Simulation summary

| Crystal | Space group | Functional | Volume [Å³ per atom] | measured |
|---|---|---|---|---|
| antifluorite Rb₂O | - | BLYP | 28.5 | volume 25.52 Å³/atom (diffraction) |
| Hg₃Cs₂I₈ | Cm | DFT (r2SCAN) | 48.3 | volume 45.23 Å³/atom (294 K, diffraction) |